First-principles data

formula	symmetry	system	theory	remark	result	experiment
vacancy-ordered double perovskite Rb2SnBr6	Fm-3m	neutral Sn vacancy, 36-atom cell	PBE	doubtful: the cell's symmetry or starting geometry may have kept it from a lower structure	net spin magnetic moment per cell 4.002 Bohr magnetons; maximum spin magnetic moment on a single atom 0.433 Bohr magnetons	-
wurtzite cadmium selenide(10-10)	P6_3mc	d_slab = 7.6 Å	HSE06+D3(BJ)	-	ionization potential (IP) 6.28 eV	CdSe (P63mc): ionisation energy 6.62 eV (photoemission)
CoCu(11-20)	P-6m2	d_slab = 6.1 Å	PBEsol	-	surface energy σ 2.33 J/m2	-
wurtzite CdS	P63mc	(10-10) surface, 3.6 Å film	HSE06@PBE	-	calculated band gap 2.92 eV	bulk CdS (P63mc): band gap 2.42 eV
FeCoNi	Imm2	(010) surface, 7.0 Å film	PBEsol	-	mean distance to the closest neighbouring atom 2.427 Å; z_max − z_min of the slab's atomic positions 5.217 Å; smallest interatomic separation 2.412 Å	-
ordered Ga0.5Al0.5Sb(11-20)	R3m	d_slab = 8.7 Å	LAK	-	electron affinity χ 3.90 eV	-
CdAl2O4 (cadmium aluminate)	I4_1/amd	indium atom occupying a cadmium lattice site (In_{Cd}), 1/4 substitution	PBE	-	unit-cell parameter a 6.012 Å; lattice constant c 8.502 Å; average of the 4 shortest interatomic distances from the doping site 2.117 Å; relative change in volume per atom 0.928 %	-
vacancy-ordered double perovskite cesium tellurium chloride(1 1 1)	Fm-3m	d_slab = 6.2 Å	r2SCAN	doubtful: it includes the strain energy of another functional's geometry	surface energy σ 0.08 J/m2	-
Sn2GeSi	R3m	Sb substituting for Sn (next to 1 Ge and 3 Si), 6.25% Sb	r2SCAN	-	unit-cell parameter a 4.305 Å; lattice constant c 42.10 Å; average of the 4 shortest interatomic distances from the doping site 2.679 Å; relative change in volume per atom 0.783 %	-
chalcopyrite ZnSiP2	I-42d	(110) surface, 17.2 Å film	PW91	doubtful: it includes the strain energy of another functional's geometry	surface energy σ 0.83 J/m2	-
SSe2Te3Zn6	P31m	-	Stillinger-Weber (force field)	-	arithmetic mean of the Voigt and Reuss shear moduli 33.94 GPa; aggregate Young's modulus Y (VRH) 89.68 GPa; max. Γ phonon freq. (computed cell) 407.0 1/cm; Zn2SeTe–Zn2STe mixing energy (P3m1 endmembers as reference) -1.321 meV atom⁻¹	-
Al2BN3	Cmc2_1	-	LDA	doubtful: it includes the strain energy of another functional's geometry	AlN–BN mixing energy (P63mc endmembers as reference) 149.9 meV atom⁻¹	-
Al2CoRh(1 1 0)	P4/mmm	d_slab = 8.3 Å	WC	-	N(E) within ~0.2 eV of E_F 0.521 states/eV per atom; spin polarisation of the electronic states near the Fermi level -18.33 %; maximum spin magnetic moment on a single atom 0.427 Bohr magnetons	-
Hf2Si3C5	Cm	Ta substituting for Hf (site 1 of 2), 1 in 6	WC	doubtful: it includes the strain energy of another functional's geometry	substitution energy 0.45 eV	-
AlGa2In2P5	Cm	zinc atom occupying a gallium lattice site (Zn_{Ga}) (site 1 of 2), 1/6 substitution	r2SCAN	-	unit-cell parameter a 6.890 Å; unit-cell parameter b 3.981 Å; lattice constant c 16.47 Å; average of the 4 shortest interatomic distances from the doping site 2.393 Å; relative change in volume per atom -0.274 %	-
L12 Fe3Ni	Pm-3m	(111) surface, 4.0 Å film	PBE	-	N(E) within ~0.2 eV of E_F 1.162 states/eV per atom; spin polarisation of the electronic states near the Fermi level -68.61 %; maximum spin magnetic moment on a single atom 2.685 Bohr magnetons	-